{"compound": "rhombohedral VO", "space_group": "R3̄m", "method": "WC", "density of states N(E) averaged over approximately EF ± 0.2 eV [states/eV per atom]": 0.713, "Fermi velocity averaged over the Fermi surface [10⁵ m/s]": 4.523}
{"compound": "trigonal BaMg₂P₂O₈", "space_group": "P3̄", "method": "HSE06", "calculated minimum direct energy gap [eV]": 6.636}
{"compound": "tetragonal KLi₂F₃", "space_group": "I4/mmm", "method": "HSE06", "cell volume per atom [Å³ per atom]": 11.6}
{"compound": "hexagonal Ru₅Cu₃", "space_group": "P6̄m2", "method": "HSEsol", "density of states N(E) averaged over approximately EF ± 0.2 eV [states/eV per atom]": 0.539}
{"compound": "cubic Al₃Ge", "space_group": "Pm3̄m", "method": "GGA-PBEsol", "density of states N(E) averaged over approximately EF ± 0.2 eV [states/eV per atom]": 0.437, "Drude ħω_p (rms average over x, y and z) [eV]": 12.12, "(ρλ)_avg over directions [10⁻¹⁶ Ω m²]": 5.076}
{"compound": "B1 PbSe", "system": "-1% (110) biaxial strain", "method": "r²SCAN+rVV10", "remark": "without LO-TO splitting", "highest-frequency Γ mode without LO–TO splitting [cm⁻¹]": 58, "experiment": "unstrained PbSe (NaCl type, Fm-3m): zone-centre TO phonon 44 cm⁻¹ (77 K)"}
{"compound": "cubic Mg₆GeO₈", "space_group": "Fm3̄m", "system": "-4.5% (001) biaxial strain", "method": "PET-OMAD-S (machine-learned potential)", "average lattice thermal conductivity at 300 K [W/(m K)]": 16.97, "lattice thermal conductivity perpendicular to the c axis at 300 K [W/(m K)]": 19.10, "phonon thermal conductivity along the c-axis at 300 K [W/(m K)]": 12.71, "isotropic average of the lattice thermal conductivity tensor at 300 K in the absence of isotopic disorder [W/(m K)]": 17.51}
{"compound": "tetragonal Ti₂Ni", "space_group": "I4/mmm", "method": "AM05", "cell volume per atom [Å³ per atom]": 14.1, "experiment": "Ti2Ni (Fd-3m): volume 15.11 Å³/atom (diffraction)"}